Computed values

[spline MEAM (force field)] hexagonal diamond Si (space group P6₃/mmc), (101̄0) plane strained biaxially by -0.5%: lowest zone-center optical phonon frequency (negative if imaginary) = 148.4 cm⁻¹
[GFN1-xTB (tight binding)] ordered Ge₀.₂₅Si₀.₇₅ (space group Fmm2): lowest zone-center optical phonon frequency (negative if imaginary) = 101.1 cm⁻¹
[DFT-PBE] Al1 C1 N1 Zr1 (space group P4/mmm), (001) plane strained biaxially by -1.5%: lowest zone-center optical phonon frequency (negative if imaginary) = -105.0 cm⁻¹
[RPBE] NbSe₂ (niobium selenide), nanosheet: lowest zone-center optical phonon frequency (negative if imaginary) = 120.8 cm⁻¹
[DFT-PBEsol] Al3P2As (space group Imm2): lowest zone-center optical phonon frequency (negative if imaginary) = 105.9 cm⁻¹, average electronic part of the relative permittivity = 8.720
[MACE-MPA-0+D3(BJ) (machine-learned potential)] Sr3ZnO4 (space group Pm-3m): lowest zone-center optical phonon frequency (negative if imaginary) = -220.3 cm⁻¹
[PBE+D3(BJ)] In4Se3S (space group P3m1): lowest zone-center optical phonon frequency (negative if imaginary) = 20.61 cm⁻¹
[DFT-PBEsol] La₂Pd₂Cd intermetallic (space group P4/mbm): lowest zone-center optical phonon frequency (negative if imaginary) = 52.60 cm⁻¹
[MACE-MPA-0 (machine-learned potential)] RbSn2As3O12 (space group R-3): lowest zone-center optical phonon frequency (negative if imaginary) = 44.43 cm⁻¹
[MACE-MPA-0 (machine-learned potential)] La₃FeAl₂O₉ (lanthanum iron aluminum oxide) (space group P4/mmm): lowest zone-center optical phonon frequency (negative if imaginary) = 53.95 cm⁻¹
[MACE-MPA-0 (machine-learned potential)] AgNa₇O₄ (silver sodium oxide) (space group R3̄m): lowest zone-center optical phonon frequency (negative if imaginary) = -104.2 cm⁻¹
[PET-MAD-S 1.6 (machine-learned potential)] Ca3 P1 Sb1 (space group Pmm2), (010) plane strained biaxially by -0.75%: lowest zone-center optical phonon frequency (negative if imaginary) = 73.04 cm⁻¹
[DFT-PBE] CsCdBr₃ (cesium cadmium bromide) (space group P6₃/mmc), uniaxial ε_[112̄0] = +2%, ε_⊥ = 0: lowest zone-center optical phonon frequency (negative if imaginary) = 11.72 cm⁻¹, average electronic part of the relative permittivity = 3.213, long-wavelength refractive index n_∞ averaged over polarisation directions = 1.793 [expt.: unstrained CsCdBr3 (P63/mmc): refractive index = 1.76 (at 1000 nm, quoted in a review table)]
[DFT (LDA)] ordered Sn₀.₅Ge₀.₅Te (space group Pmn2₁): lowest zone-center optical phonon frequency (negative if imaginary) = 19.56 cm⁻¹
[DFT-PBE] KNbH₃ (potassium niobium hydride) (space group Pm3̄m), (111) plane strained biaxially by -1%: lowest zone-center optical phonon frequency (negative if imaginary) = 174.1 cm⁻¹
[GFN1-xTB (tight binding)] C5 Nb1 Si4 (space group P3m1): lowest zone-center optical phonon frequency (negative if imaginary) = 78.71 cm⁻¹
[GFN1-xTB (tight binding)] Ga4Al3P7 (space group R3m): lowest zone-center optical phonon frequency (negative if imaginary) = 41.94 cm⁻¹
[PET-OMat-S (machine-learned potential)] Cl2 H1 Na1 Zn1 (space group Pmmm): lowest zone-center optical phonon frequency (negative if imaginary) = -44.65 cm⁻¹
[SevenNet-0 (machine-learned potential)] V₁₀Pb₃Si₃ (vanadium lead silicide) (space group P6̄2m): lowest zone-center optical phonon frequency (negative if imaginary) = -71.19 cm⁻¹
[DFT-PBEsol] ScTlS₂ (scandium thallium sulfide) (space group P6₃/mmc): lowest zone-center optical phonon frequency (negative if imaginary) = 34.76 cm⁻¹, average electronic part of the relative permittivity = 9.396, long-wavelength refractive index n_∞ averaged over polarisation directions = 3.065
[PBE+D3(BJ)] ordered AlP₀.₅As₀.₅ (space group R3m): lowest zone-center optical phonon frequency (negative if imaginary) = 86.02 cm⁻¹
[DFT-r2SCAN] cubic SrF₂, +1% biaxial strain in (110), no Poisson relaxation: lowest zone-center optical phonon frequency (negative if imaginary) = 206.6 cm⁻¹, average electronic part of the relative permittivity = 2.146 [expt.: unstrained SrF2 (Fm-3m): electronic permittivity = 2.08 (square of refractive index, labelled sodium D line)]
[PET-OMat-S (machine-learned potential)] Pd5NiGeSi2 (space group Amm2): lowest zone-center optical phonon frequency (negative if imaginary) = 38.06 cm⁻¹
[PET-OMAD-S (machine-learned potential)] C3 Ge1 Ta4 (space group P4̄3m), +1% [001] uniaxial strain: lowest zone-center optical phonon frequency (negative if imaginary) = -80.04 cm⁻¹
[PET-OMat-S (machine-learned potential)] Li₂SrGa₂ intermetallic (space group I4/mmm), (001) plane strained biaxially by +3%: lowest zone-center optical phonon frequency (negative if imaginary) = 68.14 cm⁻¹
[vdW-DF-cx] Ca2O (space group R-3m): lowest zone-center optical phonon frequency (negative if imaginary) = 129.2 cm⁻¹
[DFT (LDA)] ordered Hg₀.₅Cd₀.₅S₀.₅Te₀.₅ (space group P3m1): lowest zone-center optical phonon frequency (negative if imaginary) = 22.23 cm⁻¹
[PET-MAD-S 1.6 (machine-learned potential)] ordered Mg₀.₆₂₅Zn₀.₃₇₅S₀.₅Se₀.₅ (space group Cm): lowest zone-center optical phonon frequency (negative if imaginary) = 47.22 cm⁻¹
[PET-OMAD-S (machine-learned potential)] C1 N4 Nb3 V2 (space group Immm): lowest zone-center optical phonon frequency (negative if imaginary) = 96.78 cm⁻¹
[DFT-PBEsol] NaPF6 (space group Fm-3m): lowest zone-center optical phonon frequency (negative if imaginary) = -30.50 cm⁻¹, average electronic part of the relative permittivity = 1.672, long-wavelength refractive index n_∞ averaged over polarisation directions = 1.293, Δn (n_e − n_o) = 0.000
[DFT-PBEsol] NbMo (space group R-3m): lowest zone-center optical phonon frequency (negative if imaginary) = 176.5 cm⁻¹
[SevenNet-l3i5 (machine-learned potential)] GdYTe2 (space group P-6m2): lowest zone-center optical phonon frequency (negative if imaginary) = 78.10 cm⁻¹